Simulation summary

tetragonal Sr<sub>2</sub>Ti<sub>2</sub>O<sub>5</sub> (P4/mmm); r2SCAN+U; volume: 13.3 Å³/atom
hexagonal GeSb<sub>2</sub>Te<sub>4</sub>; HSE06; calculated least direct gap: 0.61 eV
rhombohedral Pb<sub>3</sub>As<sub>2</sub> (R-3m); r2SCAN; spin polarisation of the current, negative for the minority spin: 0.00 %; lowest plasma frequency of any direction: 2.47 eV; highest plasma frequency of any direction: 2.51 eV; resistivity times mean free path: 56.1 10⁻¹⁶ Ω m²; resistivity times mean free path, along the best axis: 52.3 10⁻¹⁶ Ω m²; resistivity times mean free path, along the worst axis: 58.2 10⁻¹⁶ Ω m²
Zn2AuAlTe4 (Pmn21); r2SCAN+rVV10; formation energy: -0.41 eV/atom
orthorhombic BaSr<sub>2</sub>CaSnSeS<sub>4</sub> (Pmn2<sub>1</sub>); r2SCAN+rVV10; formation energy: -2.02 eV/atom
Ca2Pt3In (R-3m), (0001) surface; PBEsol; work function: 3.17 eV
CaHgTi2O6 (P42/nmc); DD-r2SCANH with spin-orbit coupling; calculated band gap: 3.13 eV
monoclinic Na<sub>4</sub>NiO<sub>3</sub> (Cc); r2SCAN+U; volume: 14.5 Å³/atom
orthorhombic Y<sub>4</sub>Cr<sub>2</sub>NbSbO<sub>14</sub> (P222<sub>1</sub>); r2SCAN+U (remark: the magnetic order is undecided); largest atomic moment: 2.45 μB; magnetisation: 0.26 T; lead of parallel spins over the best other order: -1 meV per magnetic atom
triclinic Cs<sub>6</sub>Ta<sub>5</sub>ReOCl<sub>2</sub>F<sub>32</sub>(101) slab (P1), another cut; r2SCAN+rVV10; surface energy: 0.16 J/m2
monoclinic YHf<sub>3</sub>S<sub>6</sub> (C2/m); r2SCAN+rVV10; contrast of the reflectance between polarisations at 633 nm: 10 points; mean ε2 of the transitions between bands from 800 to 2500 nm: 3.1; mean absorption of a small sphere in water from 700 to 1350 nm: 18.5 μm² per μm³; mean absorption of a small sphere in water from 400 to 700 nm: 13.9 μm² per μm³
NaPb2IO6 (Pa-3); r2SCAN; density: 7.58 g/cm³; energy above competing phases: -39 meV/atom; cohesive energy: 3.57 eV/atom
monoclinic Lu<sub>2</sub>O<sub>3</sub>(20-1) slab (C2/m); r2SCAN; surface energy: 0.96 J/m2
triclinic (OF<sub>2</sub>)(PF<sub>5</sub>) (P-1); r2SCAN+rVV10; net magnetic moment: 0.00 μB/atom
coesite (SiO<sub>2</sub>); r2SCAN; highest vibration at Γ, without the longitudinal shift: 1226 cm⁻¹; share of the strongest infrared line between 770 and 1250 cm⁻¹ in the strength of all: 22 %; strength of the strongest infrared line between 770 and 1250 cm⁻¹: 569 km/mol per formula unit; strength per volume of all the infrared lines between 770 and 1250 cm⁻¹: 53.70 km/mol per Å³; strongest infrared line between 770 and 1250 cm⁻¹: 1069 cm⁻¹; vs experimental value: SiO2 (P42/mnm): highest zone-centre phonon = 966.2 cm⁻¹ (Raman)
CaC6 (R-3m); r2SCAN; volume: 10.3 Å³/atom
wurtzite MgO; r2SCAN; largest coupling of a longitudinal thickness vibration: 34.9 %; largest longitudinal piezoelectric strain coefficient: 43.6 pC/N; largest longitudinal piezoelectric stress coefficient: 1.97 C/m²; largest transverse coefficient e31,f of a clamped film: 2.35 C/m²; largest longitudinal piezoelectric voltage coefficient: 257.7 mV m/N; largest harvesting figure e31,f²/ε: 59.7 GPa
BiInS2 (P63/mcm), gap: HSE06, wavelength: 200, period: 104, width: 31, height: 155; r2SCAN+rVV10, with independent particles; film's refractive index n at 200 nm: 1.96; film's extinction coefficient k at 200 nm: 1.65
orthorhombic Sc<sub>2</sub>Cu<sub>2</sub>Si<sub>3</sub> (Cmcm); r2SCAN; density: 4.66 g/cm³; energy above competing phases: 2 meV/atom; cohesive energy: 4.90 eV/atom; states at Fermi level: 0.26 per eV per atom
rhombohedral Ta<sub>2</sub>Pb<sub>2</sub>CS<sub>2</sub> (R-3m); vdW-DF3-opt2; density: 10.06 g/cm³; states at Fermi level: 0.317 per eV per atom
cubic Ag<sub>3</sub>P (I-43d), no spin; r2SCAN+rVV10; density: 8.07 g/cm³; cohesive energy: 3.17 eV/atom
monoclinic LiSi<sub>3</sub>As<sub>3</sub> (C2/m); HSE06; calculated least direct gap: 2.25 eV
monoclinic Hf<sub>2</sub>ZrTaB<sub>4</sub>(10-2) slab (Pm); r2SCAN; surface energy: 2.56 J/m2
Nb4OsGe3 (I4/mcm); r2SCAN; density: 10.07 g/cm³; cohesive energy: 6.07 eV/atom; states at Fermi level: 0.647 per eV per atom